Computed values

According to r2SCAN+U, Ba4Ni3Cr(P2O7)4 (space group P1) has a mass density of 4.26 g/cc and a ΔE vs. competing phases of 11 meV atom⁻¹.
At the DFT (r2SCAN) level, the (103) surface of CaAl4 (space group I4/mmm) shows a surface energy per unit area of 0.8 J/m².
At the DFT (r2SCAN) level, Sr6O5(O2) (space group P4/nmm) shows a net magnetic moment μ of 0.0 μ_B/atom.
At the DFT (r2SCAN) level, blossite (Cu2V2O7) shows a mass density of 4.03 g/cc, a ΔE vs. competing phases of 8 meV atom⁻¹ and a cohesive energy (E_coh) of 5.25 eV/atom. Measurements on it find a density of 3.969 g/cm³ (α, single crystal, measured density).
According to r2SCAN+rVV10, eta-TiNi3 (space group P63/mmc) has a bulk modulus K of 221 GPa.
According to r2SCAN+rVV10, a neutral selenium vacancy in Li8Zn2As2Se3 (space group R-3m) (Se-rich chemical potentials) has an E_f of 5.0 eV.
According to DFT (r2SCAN), Ga3Mo2S7 (space group P-6) has a heat of formation of -0.9 eV/atom.
At the DFT (r2SCAN) level, Nb2Mo3O14 (space group Pm) shows a heat of formation of -2.4 eV/atom.
At the hybrid DFT (HSE06) level, Y3BiO7 (space group Cmcm) shows an average volume per atom of 14 Å3/atom.
At the DFT (r2SCAN) level, Pt3Ag (space group R-3m) shows a bulk modulus K of 218 GPa.
At the DFT (r2SCAN) level, GaAl2N3 (space group Imm2) shows a heat of formation of -1.3 eV/atom.
According to DFT (r2SCAN), the (100) facet of rock-salt NbC (space group Fm-3m) has a work function Φ of 3.6 eV. When NbC (Fm-3m) is measured, the work function is 4.1 eV.